mBEEF run on CoFe3NbZr in R3m (remark: not the ground state; doubtful: it includes the strain energy of another functional's geometry) finished: energy of mixing from ZrNbCo4 and ZrNbFe4 in the F-43m structure = 6.316 meV/atom
EAM (force field) run on AuNi2Zr2 in P4/mbm (remark: doubtful: it relaxed to a cell whose proportions differ from the given one's by over 8%) finished: elastic constant C44 = 75.15 GPa, Poisson's ratio (Hill average) = 0.388, longitudinal speed of sound in a polycrystal = 4.424 km/s, transverse speed of sound in a polycrystal = 1.896 km/s, elastic Debye temperature = 248.7 K
HSEsol run on ordered Hg0.5Zn0.5S in Pmc2_1 finished: electron effective mass = 0.13 electron masses
DD-r2SCANH run on Ag3NO3Se in R3c, Se-site Sn (SnSe), substituted fraction x = 1/4 finished: theoretical widest gap near the Fermi level = 1.110 eV, net spin moment of the cell = 2 μB, largest spin moment on one atom = 0.540 μB
PET-OMat-S (machine-learned potential) run on TaMoSi in P-62m, (10-10) surface, 17.9 Å film finished: surface energy = 2.59 J/m²
EAM (force field) run on Pt finished: shear modulus (Hill average) = 42.99 GPa, Young's modulus (Hill average) = 121.6 GPa, elastic constant C11 = 264.8 GPa, elastic constant C12 = 222.5 GPa, elastic constant C44 = 68.95 GPa, Poisson's ratio (Hill average) = 0.414; vs observed: shear modulus 61 GPa (polycrystal, 291 K, pure, cast), Young's modulus 171 GPa (298 K, commercially pure), C11 348.7 GPa (single crystal, 300 K, inelastic X-ray scattering), C12 245.8 GPa (single crystal, 300 K, inelastic X-ray scattering), C44 76.5 GPa (fcc), Poisson's ratio 0.39 (298 K)
r²SCAN run on WNa6P4 in P6_3mc, P-site S (SP) (7-fold site), substituted fraction x = 1/16 finished: net spin moment of the cell = 1 μB, largest spin moment on one atom = 0.467 μB
r²SCAN run on Ta6Cr5Mn in Immm, (001) surface, 13.0 Å film finished: density of states within about 0.2 eV of the Fermi level = 1.018 states/eV per atom
r²SCAN run on MnCo3Al4 in P4/mmm, (110) surface, 10.0 Å film (remark: doubtful) finished: work function = 4.75 eV
r2SCAN+D3(BJ) run on Pd2PtTe3Se3 in R3, isolated sheet, N = 4 layers finished: mean distance to the nearest neighbour = 2.595 Å, height between the outermost atoms = 17.84 Å, mean spacing of the layers = 5.050 Å
HISS run on ordered MoS0.5Se1.5 in Pmc2_1, isolated sheet, 1L nanosheet (remark: doubtful) finished: electron affinity = 4.07 eV
PET-OMat-S (machine-learned potential) run on MnAgO2 in C2/m, (010)-oriented surface, 8.6 Å thick (remark: not the ground state) finished: surface energy = 0.97 J/m²
LDA run on Ni5AgTe8 in I-4m2, neutral missing Te atom (VTe) (next to 1 Ag and 3 Ni), vs. pure elements, 28 atoms/cell (remark: doubtful: it includes the strain energy of another functional's geometry) finished: formation energy = 1.66 eV
MACE-MPA-0 (machine-learned potential) run on ordered Mg0.5Hg0.5O in C2/c finished: shear modulus (Hill average) = 39.28 GPa, Young's modulus (Hill average) = 103.0 GPa, Poisson's ratio (Hill average) = 0.311, longitudinal speed of sound in a polycrystal = 4.286 km/s, transverse speed of sound in a polycrystal = 2.246 km/s, elastic Debye temperature = 312.6 K
mBEEF run on HfTiCu3 in P4/nmm, (100) surface, 9.5 Å film finished: theoretical band gap = 0.00 eV
r²SCAN run on CrTaB4 in P6/mmm, (11-20)-oriented surface, 6.1 Å thick (remark: doubtful) finished: work function = 5.06 eV
LDA run on Hg3Cs2Ge2S8 in P-1 finished: theoretical smallest direct gap = 1.640 eV
r²SCAN run on GaSc3O in P6_3/mmc finished: density of states within about 0.4 eV of the Fermi level = 0.771 states/eV per atom
optB86b-vdW run on In4Ag in I4/m, (001)-oriented surface, 9.8 Å thick (remark: doubtful: the cells may differ in a second way, such as a distortion that only some of them made, so their differences needn't come from the stated change) finished: density of states within about 0.2 eV of the Fermi level = 0.405 states/eV per atom
r2SCAN+rVV10 run on Ni2Pt in C2/m finished: magnetic moment = 0.68 μB per atom
PET-OMat-S (machine-learned potential) run on Mn2MgTe4 in I4_1/amd, neutral missing Mg atom (VMg), vs. pure elements, 28 atoms/cell finished: formation energy = 1.36 eV
MACE-MPA-0 (machine-learned potential) run on Pt4Ni2CoFe in I4/mmm finished: formation energy = -0.15 eV per atom
PBEsol+DMFT run on MnYGe, slab cut parallel to the (001) plane, thickness ≈ 14 Å, indices referred to the ordered cell finished: largest lasting moment of a d shell in the paramagnet = 2.455 μB, largest instantaneous moment of a d shell = 2.930 μB
r²SCAN run on TiHf2GeO8 in P2, neutral missing Hf atom (VHf) (site 2 of 2), vs. pure elements, 36 atoms/cell (remark: doubtful: two programs disagree under PBEsol) finished: formation energy = 16.36 eV